| crystal | space group | system | method | volume [Å³ per atom] | experimental value |
|---|---|---|---|---|---|
| ThCu2Si2 | P4/nmm | - | r2SCAN+SOC | 17 | - |
| CoFe | P-6m2 | - | LDA | 10 | CoFe (Pm-3m): volume 11.66 Å³/atom (diffraction) |
| cubic calcium titanium oxide | - | - | LDA | 11 | CaTiO3 (Pnma): volume 11.18 Å³/atom (diffraction) |
| TiSiC2 | No. 6 | Pm atomic arrangement with 67% mixed pairs | PBEsol | 12 | - |
| Nb2O5 (niobium(V) oxide) | No. 59 | - | r2SCAN | 14 | Nb2O5 (C2/c): volume 11.91 Å³/atom (diffraction) |
| In2GaAl3P6 | No. 8 | ε_[010] = +1%, uniaxial | PBEsol | 22 | - |
| cristobalite-like boron phosphate | - | - | r2SCAN | 11 | volume 10.38 Å³/atom (diffraction) |
| IrPt7 | No. 65 | biaxially strained by -1.5% in the (001) plane | PET-OMat-S (machine-learned potential) | 15 | - |
| fcc Ir | Fm-3m | - | RPBE | 15 | volume 14.15 Å³/atom (diffraction) |
| zinc-blende SiGe | F-43m | - | SCAN | 21 | - |
| InGaSeTe | No. 46 | - | PBEsol | 26 | - |
| CuAl3 | Pm-3m | - | PET-OMAD-S (machine-learned potential) | 15 | - |